{"formula": "ZrTiSi2", "sg": "P21/m", "xc": "r2SCAN meta-GGA", "resistivity at 300 K [μΩ cm]": 22}
{"formula": "C4 Mo1 Ti6 W1", "sg": "R3m", "xc": "GGA-PBEsol", "resistivity at 300 K [μΩ cm]": 45}
{"formula": "C2 S1 Zr3", "sg": "P6₃/mmc", "xc": "r2SCAN meta-GGA", "resistivity at 300 K [μΩ cm]": 19}
{"formula": "Au1 Cd1 Sn1", "sg": "F4̄3m", "case": "in the unit cell of AgAuSn", "xc": "r2SCAN meta-GGA", "resistivity at 300 K [μΩ cm]": 8}
{"formula": "CuAgSn", "sg": "P4/nmm", "case": "on the lattice of CuInSn", "xc": "GGA-PBEsol", "resistivity at 300 K [μΩ cm]": 14}
{"formula": "MgTiIrZn", "sg": "F-43m", "xc": "GGA-PBEsol", "resistivity at 300 K [μΩ cm]": 41}
{"formula": "Au5 Cu1", "sg": "P6̄2m", "xc": "r2SCAN meta-GGA", "resistivity at 300 K [μΩ cm]": 5}
{"formula": "CaRh2Ge2", "sg": "I4/mmm", "xc": "r2SCAN meta-GGA", "resistivity at 300 K [μΩ cm]": 13}
{"formula": "La4 N3", "sg": "I4/mmm", "xc": "GGA-PBEsol", "resistivity at 300 K [μΩ cm]": 39}
{"formula": "Ta2 Ti1 W5", "sg": "I4/mmm", "xc": "r2SCAN meta-GGA", "resistivity at 300 K [μΩ cm]": 10}
{"formula": "Mo7 Nb1", "sg": "Im3̄m", "xc": "r2SCAN meta-GGA", "resistivity at 300 K [μΩ cm]": 5}
{"formula": "rock-salt HfC", "sg": "Fm-3m", "measured": "resistivity 37 μΩ cm (295 K, handbook value)", "xc": "r2SCAN meta-GGA", "resistivity at 300 K [μΩ cm]": 13}